When Bi2 Ca1 Mg2 (P$\bar{3}$m1, #164) (at a pressure of 0.5 GPa) is calculated with PET-OMAD-S+D3(BJ) (machine-learned potential), the volume per atom is 28 Å³ per atom. Experimentally, Bi2 Ca1 Mg2 (P-3m1) at ambient pressure has a volume of 29.57 Å³/atom (173 K, diffraction). We ran rSCAN on Al1 Cd2 Na1 S4 (I$\bar{4}$2m, #121) and found that its volume per atom is 24 Å³ per atom. When Bi2 Ge1 O5 (Cmc2$_{1}$, #36) (biaxial ε$_{∥}$ = -0.75%, (100) plane) is calculated with r²SCAN, the volume per atom is 15 Å³ per atom. Experiment gives unstrained Bi2 Ge1 O5 (Cmc21) a volume of 14.46 Å³/atom (diffraction). We ran sX-LDA on wurtzite magnesium telluride (at a pressure of 3 GPa) and found that its volume per atom is 30 Å³ per atom. As measured, MgTe (P63mc) at ambient pressure has a volume of 32.42 Å³/atom (diffraction). We ran rev-vdW-DF2 on Pb1 Se2 Sr4 Te3 (Cm, #8) and found that its volume per atom is 35 Å³ per atom. We ran rVV10 on F4 N2 Ta1 (P$\bar{1}$, #2) (+1.5% [001] uniaxial strain) and found that its volume per atom is 17 Å³ per atom. When Nb4 Rh1 (R$\bar{3}$m, #166) is calculated with optB86b-vdW, the volume per atom is 17 Å³ per atom. When Ge4 Ta1 V1 (C2/m, #12) (at a pressure of 5 GPa) is calculated with optB88-vdW, the volume per atom is 16 Å³ per atom. We ran PET-OMat-S (machine-learned potential) on Cu1 Rh1 (P4mm, #99) and found that its volume per atom is 13 Å³ per atom. We ran GGA-PBEsol on Ba2 O6 Pb1 Zr1 (Fm$\bar{3}$m, #225) and found that its volume per atom is 15 Å³ per atom. We ran rVV10 on As3 Sc1 Te6 (R3m, #160) and found that its volume per atom is 30 Å³ per atom. We ran GAM on Hf2Zr2CN3 (Cmmm) and found that its volume per atom is 12 Å³ per atom. We ran GGA-PBEsol on Al3 Co1 Ge2 Sc3 (P$\bar{6}$2m, #189) and found that its volume per atom is 16 Å³ per atom. We ran BEEF-vdW on As1 Bi2 Sb5 Ti4 (Amm2, #38) and found that its volume per atom is 22 Å³ per atom. We ran PET-OMat-S (machine-learned potential) on Al2 Ga1 V3 Zn6 (C2/m, #12) and found that its volume per atom is 14 Å³ per atom. We ran PET-MAD-S 1.6+D3(BJ) (machine-learned potential) on C2F6S (P21/m) and found that its volume per atom is 14 Å³ per atom. We ran BEEF-vdW on Au2 Cs2 Se1 Te3 Zn2 (Cm, #8) and found that its volume per atom is 36 Å³ per atom. We ran GGA-PBEsol on Al2 Mo1 Ti3 (P$\bar{3}$m1, #164) and found that its volume per atom is 16 Å³ per atom. When beta-HgS (F-43m) is calculated with WC, the volume per atom is 25 Å³ per atom. When it is measured, the volume is 25.05 Å³/atom (diffraction). We ran r2SCAN+rVV10 on Al2 In1 P3 (P6$_{3}$22, #182) (biaxial ε$_{∥}$ = -1.2%, (10$\bar{1}$0) plane) and found that its volume per atom is 17 Å³ per atom. When Hg1 Mg1 O6 Zn4 (C2, #5) is calculated with BEEF-vdW, the volume per atom is 11 Å³ per atom. We ran SevenNet-0 (machine-learned potential) on B2 MnZn (Pm-3m) and found that its volume per atom is 14 Å³ per atom. Experimentally, it has a volume of 14.47 Å³/atom (diffraction). We ran r²SCAN on CdSe (P42/mnm) and found that its volume per atom is 30 Å³ per atom. In experiments on CdSe (P63mc), the volume is 28.05 Å³/atom (diffraction). When Co2 Mn1 Pb3 (Cmmm, #65) is calculated with SevenNet-l3i5 (machine-learned potential), the volume per atom is 20 Å³ per atom. When InGaAl2SbAs3 (Cm) is calculated with GGA-PBEsol, the volume per atom is 25 Å³ per atom. We ran GGA-PBEsol on Al1 B1 N2 (P3m1, #156) (at a pressure of 2.5 GPa) and found that its volume per atom is 8 Å³ per atom. We ran OFR2 on Al2 Hf6 Pt1 (P$\bar{6}$2m, #189) (at a pressure of 6 GPa) and found that its volume per atom is 19 Å³ per atom. We ran HSE06 on Bi1 Cu2 La1 O2 Se2 (P4mm, #99) and found that its volume per atom is 18 Å³ per atom. When TiTa2Si2 (P4/mbm) is calculated with r2SCAN-L, the volume per atom is 15 Å³ per atom. We ran r²SCAN on MgCa3O4 (P-43m) and found that its volume per atom is 16 Å³ per atom. When Ir1 La1 Si3 (I4mm, #107) is calculated with r²SCAN, the volume per atom is 18 Å³ per atom. In experiments on it, the volume is 17.99 Å³/atom (diffraction). We ran LDA on Au3 Ca2 Pt1 (R$\bar{3}$m, #166) and found that its volume per atom is 19 Å³ per atom.